DFT results

r2SCAN, from the Fermi surface run on WRuP in Pnma, #62 finished: mean plasma energy ħω_p = 3.24 eV
r²SCAN run on SrTiN₂ in I4̄2d, #122 finished: total magnetic moment per atom = 0.00 μB per atom
a calculation of effective masses (r2SCAN on HSE06's structure, without spin-orbit coupling) run on Mg2Si in Fm-3m finished: effective hole mass m_h* along the direction of smallest mass = 0.38 m0, highest hole effective mass in any crystal direction = 0.38 m0, energy separation to the next band at the valence band maximum = 0.00 eV, minimum energy separation to the next conduction band for states near the CBM = 0.28 eV, minimum splitting between the top two valence bands near the VBM = 0.00 eV, energy separation between the CBM and the opposite-spin conduction band edge = 0.00 eV; vs observed: hole mass 0.9 m_e (CaF2 type, single value for the two degenerate upper valence bands)
r2SCAN+rVV10 run on strontium chloride (SrCl₂) in Pnma, #62 finished: E_form = -2.90 eV/atom; vs observed: SrCl2 (Fm-3m): formation enthalpy -828.4 kJ/mol (298 K)
the Wannier-Mott model (on r2SCAN's masses and permittivity) run on NaSnI₃ in R3c, #161 finished: Wannier exciton Bohr radius a_X = 16.1 angstrom, Wannier-Mott exciton binding energy = 0.078 eV
HSE06 run on MgHg₂ZnS₄ in I4̄2m, #121 finished: calculated minimum vertical gap between the valence and conduction bands = 1.82 eV
optB86b-vdW run on Pb₃Ti₂Br₄ in P3̄m1, #164 finished: total magnetic moment per atom = 0.00 μB per atom
r2SCAN, of the electrons alone, at long wavelengths run on BaBe₂(PO₄)₂ in P2₁/c, #14 finished: refractive index n = 1.611, Δn = 0.017; vs observed: BaBe2(PO4)2 (minjiangite, P6/mmm): refractive index 1.602 (single crystal, at 589 nm, along c)
r²SCAN run on ScTi₂B₆ in P6/mmm, #191 finished: E_form = -1.05 eV/atom
r²SCAN run on Ba₂ZnTeO₆ in C2/m, #12, temperature: 300 finished: four-phonon contribution to the total scattering rate of heat-carrying phonons at room temperature (BTE, r2SCAN) = 26 %, Λ at κ_cum/κ_L = 0.5 (r2SCAN phonon BTE, 300 K) = 5.2 nm
r²SCAN run on CaB₃O₅F in P2₁, #4 finished: static dielectric constant = 5.6
r²SCAN run on KSrH3 in R3c finished: total magnetic moment per atom = 0.00 μB per atom
HSE06 run on TlLu₂GaS₄ in R3̄m, #166 finished: calculated minimum vertical gap between the valence and conduction bands = 2.64 eV, volumetric mass density = 6.43 g/cm3, energy above the convex hull of competing phases = 71 meV per atom
HSE06 run on LiTbCr₂O₈ in P4̄n2, #118 (remark: 4f levels left out) finished: calculated minimum vertical gap between the valence and conduction bands = 3.96 eV
self-consistent phonons (a learned potential corrected by r2SCAN+rVV10, on DFT's structure as the potential relaxed it when warm) run on Hf3PdPt2Sn3 in P3m1, temperature: 300 finished: lowest static phonon frequency in the supercell at room temperature (SCPH, r2SCAN-corrected potential) = 32 1/cm, SCPH static frequency of the lowest cell-doubling phonon at room temperature with an r2SCAN-corrected MLIP = 32 1/cm, static SCPH frequency of the lowest zone-center optical mode at room temperature using an r2SCAN-corrected MLIP = 63 1/cm, static frequency of the lowest zone-center optical phonon, if polar, at room temperature (SCPH, r2SCAN-corrected potential) = 63 1/cm, lattice anharmonicity σ at room temperature calculated by SCPH with an r2SCAN+rVV10-corrected machine-learning force field = 0.14, equilibrium volume at room temperature (SCPH, r2SCAN-corrected MLIP) = 21.14 Å3/atom
isotropic Eliashberg theory in PBEsol run on CaScAl₄ in R3̄m, #166 finished: superconducting T_c within the isotropic approximation to Eliashberg theory = 0.0 K
r²SCAN run on YZn₄Al₄P₈ in P3̄m1, #164 finished: total magnetic moment per atom = 0.00 μB per atom
vdW-DF-cx run on 1T-palladium ditelluride finished: calculated VBM–CBM gap = 0.00 eV; vs observed: band gap 0 eV (a metal, no gap)
PBEsol run on SrLa₄Ti₄O₁₅ in P321, #150 (remark: without LO-TO splitting) finished: top zone-centre optical mode = 785 1/cm
the Wannier-Mott model (on r2SCAN's masses and permittivity) run on KSr2SbS4 in Cm finished: Wannier exciton Bohr radius a_X = 11.5 angstrom, Wannier-Mott exciton binding energy = 0.131 eV
r²SCAN run on Rb₂SeCl₆ in Fm3̄m, #225 finished: ε_elec from r2SCAN = 3.51
r²SCAN run on ZrSn2S6 in C2/m (remark: without LO-TO splitting) finished: top zone-centre optical mode = 339 1/cm
r2SCAN+rVV10 run on Rb₂Te₃ in Pnma, #62 finished: total magnetic moment per atom = 0.00 μB per atom
PBEsol run on cesium hexafluorozirconate (Cs₂ZrF₆) in Fm3̄m, #225 finished: atomic volume = 21.7 Å3/atom; vs observed: Cs2ZrF6 (P-3m1): volume 19.81 Å³/atom (diffraction)